Calculated properties

LiNO3 (space group R-3c) by HSEsol (remark: without LO-TO splitting) -> highest-frequency Γ mode without LO–TO splitting 1493 cm-1 [experiment: highest zone-centre phonon 1385 cm⁻¹ (single crystal, polarized Raman spectroscopy)]
PtCuS2 (space group Pmna) by PBEsol+DMFT -> largest paramagnetic-state d-shell local moment at long times 0.034 Bohr magnetons
Ba2IrCu (space group R3m), at 2 GPa by HSE03+SOC -> D(E) averaged from about 0.2 eV below to about 0.2 eV above EF 0.337 states/eV per atom
TaNiSi (space group C2/m) by SevenNet-0 (machine-learned potential) -> average volume per atom 13.7 Å3/atom
VSnPtSe6 (space group Cm) by r2SCAN+D3(BJ) -> total magnetic moment per atom 0.15 μ_B/atom
Cs2CdS2 (space group Ibam), +1.6% (010) biaxial strain by r2SCAN+D3(BJ)-ATM -> orientationally averaged electronic relative permittivity εr,∞ 3.732, directionally averaged long-wavelength refractive index 1.932
Sr2ZnAl3 (space group Cm) by LDA -> D(E) averaged from about 0.2 eV below to about 0.2 eV above EF 0.442 states/eV per atom
BiSbTe2S (space group P2/m) by r2SCAN+D3(BJ) -> average volume per atom 30.9 Å3/atom
SrLaSbS (space group R3m) by SevenNet-0 (machine-learned potential) -> average volume per atom 31.9 Å3/atom
NaInSnF6 (space group P312), +1% biaxial strain in the (0001) plane by HSE06 -> out-of-plane strain ε⊥ for the (0001) orientation -1.217 %
Zr4Si2CN (space group P-3m1) by r2SCAN-L -> average volume per atom 15.9 Å3/atom
Cs2MgSiS4 (space group I-42m) by PBEsol -> C13 6.69 GPa, C33 109.2 GPa, C44 6.94 GPa, Poisson's ratio (Voigt–Reuss–Hill average) 0.305, longitudinal sound velocity vl (polycrystalline) 3.510 km/s, aggregate shear-wave velocity VS 1.860 km/s
Pd5Co (space group P4/mmm) by PET-OMat-S (machine-learned potential) (remark: not the ground state) -> formation energy per atom -0.01 eV/atom
Hf2SSe2Te (space group P3m1) by LAK -> D(E) averaged from about 0.2 eV below to about 0.2 eV above EF 0.165 states/eV per atom
AgAlS2 (space group P3m1), +3% (0001) biaxial strain by WC -> total energy per atom referenced to zero strain 14.36 meV atom⁻¹, mean in-plane stress σ∥ (positive = tensile) 4.052 GPa
kotulskite (PdTe) by AM05 -> D(E) averaged from about 0.2 eV below to about 0.2 eV above EF 0.506 states/eV per atom, average Fermi velocity 5.919 10⁵ m/s